When Ag3AuCsP2Rb (Cm, monoclinic) is calculated with optB86b-vdW, the calculated Eg^dir is 0.894 eV. When AsBaFZn (P4/nmm, tetragonal) is calculated with DD-RSH-CAM, the calculated Eg^dir is 1.475 eV. When H4Na4SSe2Te (Cm, monoclinic) is calculated with HSE06 hybrid DFT, the calculated Eg^dir is 3.627 eV and the hole effective mass (harmonic mean over directions) is 1.220 m_e. Experimentally, unstrained Ag2ZnSiS4 (Pc) has an optical gap of 3.28 eV (at an unstated temperature, by diffuse reflectance spectroscopy). When Ag2ZnSiS4 (Pmn21) (+2% biaxial strain in the (001) plane) is calculated with HSE06 hybrid DFT, the calculated Eg^dir is 2.526 eV. When calcium zinc mercury arsenide (Ca4Zn3HgAs4) (P1, triclinic) is calculated with PBE0, the calculated Eg^dir is 2.021 eV. When Na3AuC4N4 (R3c) is calculated with GW (G0W0@r²SCAN), the calculated Eg^dir is 6.965 eV. We ran GAM on NaSScSe (R3m, rhombohedral) (keeping the ScAgSSe lattice) and found that its calculated Eg^dir is 2.054 eV. When lutetium copper gallium sulfide (LuCu2GaS4) (I-4, tetragonal) is calculated with r2SCAN meta-GGA, the calculated Eg^dir is 1.741 eV.